Calculations on W₂Si₃Ge (Amm2) with GGA-PBE yield a calculated band gap of 0.00 eV.
With PBEsol0, we obtain for ScAl₂BiO₆ (R3) a calculated band gap of 4.88 eV.
Calculations on Pt₃PdSi₄ (Pm) with GGA-PBEsol yield a calculated band gap of 0.00 eV.
Calculations on BiSb3Se4Te2 (Pm) with HSE06@PBE yield a calculated band gap of 0.80 eV.
Measurements on PbI2 (P63mc) find an optical gap of 2.58 eV (nanostructure, 3 layers, 3 nm, 4 K, exciton photoluminescence peak wavelength). With HSE06@PBE, we obtain for a free-standing 2D crystal of 6R-plumbous iodide (2 monolayers) a calculated band gap of 3.09 eV.
As measured, MoSSe (Janus 1H monolayer, P3m1) has an optical gap of 1.75 eV (monolayer, 77 K, photoluminescence). Calculations on 3R-MoSSe (R3m) with HSE03 yield a calculated band gap of 1.02 eV.
With GGA-PBEsol, we obtain for a slab model of the (0001) surface of carbon dioxide (≈8 Å thick, O → Se substitution at the outermost O sites) a calculated band gap of 1.48 eV.
As measured, SiC (F-43m) has a band gap of 2.3 eV (β (cubic, 3C)). With PW91, we obtain for zinc-blende carborundum a calculated band gap of 1.40 eV.
With RPBE, we obtain for the (0 0 1) facet of Sc₂TaNbO₈ (Immm) (6.8 Å thick) a calculated band gap of 3.14 eV.
With PBE0, we obtain for AlB₃N₄ (P-43m) a calculated band gap of 5.68 eV.
Calculations on NaAg₂NbTe₄ (Fmm2) with r²SCAN yield a calculated band gap of 0.28 eV.
Calculations on calcium carbodiimide (R-3m) with LAK yield a calculated band gap of 3.79 eV.